[PBEsol] ZnSiN2 [R3m], -2.4% biaxial strain in the (0001) plane (remark: without LO-TO splitting): top zone-centre optical mode = 1029 1/cm
[PET-OMat-S (machine-learned potential)] monoclinic Au7In3 [C2, No. 5] (remark: without LO-TO splitting): top zone-centre optical mode = 145 1/cm
[HSE06@PBE] B1 AlN, (001) biaxial strain, ε_∥ = -3%, ε_⊥ = 0: calculated E_g^dir = 7.625 eV; vs experiment: AlN (F-43m): smallest direct gap = 5.93 eV (film, spectroscopic ellipsometry)
[PBEsol] orthorhombic Y2Re2AlSb [Amm2, No. 38], lattice parameters set to Y2Mn2AlSb values: electronic density of states near the Fermi level (within about 0.2 eV) = 0.616 states/eV per atom
[LAK] orthorhombic Al4HfTiO10 [Amm2, No. 38], (001) biaxial strain, ε = +1.2%: effective mass of electrons = 4.01 m₀
[PET-OMat-S (machine-learned potential)] orthorhombic NaCaAsO4 [Pnma, No. 62], (001) biaxial strain, ε = +1.5% (remark: without LO-TO splitting): top zone-centre optical mode = 833 1/cm
[PBE] trigonal SnSi2C3 [P3m1, No. 156], (0001) biaxial strain, ε = -3%: mean atomic volume = 12.1 Å^3/atom
[PBE] tetragonal BaSrTi2O6 [P4/mmm, No. 123], +4.5% shear, axes [110] and [001]: effective mass of electrons = 0.59 m₀
[SevenNet-l3i5 (machine-learned potential)] tetragonal Sr2TiPbO6 [P4/mmm, No. 123]: enthalpy of formation = -2.34 eV per atom
[PET-OMAD-S+D3(BJ) (machine-learned potential)] trigonal Ga4TeSeS2 [P3m1, No. 156]: enthalpy of formation = -0.51 eV per atom
[r2SCAN] hexagonal TiNiTl [P-62m, No. 189] (remark: doubtful): enthalpy of formation = -0.06 eV per atom
[rev-vdW-DF2] ReAsF [P-6m2]: calculated electronic band gap = 0.00 eV
[r2SCAN] orthorhombic SnGe2SiO8 [Cmm2, No. 35]: orientationally averaged effective hole mass (harmonic average) = 1.381 m₀
[r2SCAN] trigonal Mg6S4SeTe [P3m1, No. 156]: effective mass of electrons = 0.26 m₀
[PET-OMat-S (machine-learned potential)] C15 CaPd2 [Fd-3m]: minimum optical phonon frequency ω_min at the Γ point (imaginary modes negative) = 64.43 1/cm
[GW (G0W0@PBE)] trigonal Al2S3 [P-3m1, No. 164]: calculated E_g^dir = 2.893 eV; vs experiment: Al2S3 (P61): band gap = 4.1 eV